1. hafnium carbide [Fm-3m], constrained to the TaC lattice: PET-OMat-S (machine-learned potential) B0 370 GPa [experimental value: unstrained HfC (Fm-3m): bulk modulus = 241 GPa (298 K)]
2. Fe3Co2Ni7 [P-4m2]: SevenNet-0 (machine-learned potential) B0 163 GPa
3. L12 TiZn3: PBEsol B0 115 GPa
4. ZrSSe [P3m1]: optB88-vdW B0 37 GPa
5. Pb4C3Ge [Amm2]: PET-OMAD-S (machine-learned potential) B0 68 GPa
6. MnPdPt2Ni4 [Pmm2]: PET-OMat-S (machine-learned potential) B0 169 GPa
7. Ta4NbMo3C4 [Pm]: MACE-MPA-0 (machine-learned potential) B0 270 GPa
8. Mg2CdZnO4 [P4mm]: MACE-MPA-0 (machine-learned potential) B0 120 GPa
9. Mn2Ni2N [Cmmm]: MACE-MPA-0 (machine-learned potential) B0 161 GPa
10. ZrGeO4 [I-4m2]: PBE B0 160 GPa [experimental value: ZrGeO4 (I41/a): bulk modulus = 238 GPa]
11. HfNbC2 [P4/mmm]: MACE-MPA-0 (machine-learned potential) B0 301 GPa
12. Ga4SbAs3 [P-43m], on the lattice of In4SbAs3: PBEsol B0 22 GPa
13. Mg3SeTe2 [P3m1]: PET-OMat-S+D3(BJ) (machine-learned potential) B0 40 GPa
14. cubic sodium bismuthide: PBEsol B0 20 GPa
15. cupric oxide [F-43m]: r²SCAN B0 159 GPa
16. Co2NI [P-4m2]: PBEsol B0 105 GPa
17. GaInSb2 [C2/m]: SevenNet-0 (machine-learned potential) B0 39 GPa
18. TiWAl10 [P312]: MACE-MPA-0 (machine-learned potential) B0 129 GPa
19. Pb2AlNbO6 [P4/mmm]: PET-OMat-S (machine-learned potential) B0 168 GPa
20. Mg2TiSiO6 [R3]: PBE B0 173 GPa
21. HfCo6Ge3Si3 [P-6m2]: MACE-MPA-0 (machine-learned potential) B0 199 GPa
22. carbon dioxide [Fd-3m]: PBE B0 212 GPa [experimental value: CO2 (Pa-3): bulk modulus = 8 GPa (from measured speeds of sound)]
23. TiSn2S3Se3 [P3m1]: SevenNet-l3i5+D3(BJ) (machine-learned potential) B0 37 GPa
24. ZrTi2PtSi4 [Pm]: PET-OMat-S (machine-learned potential) B0 137 GPa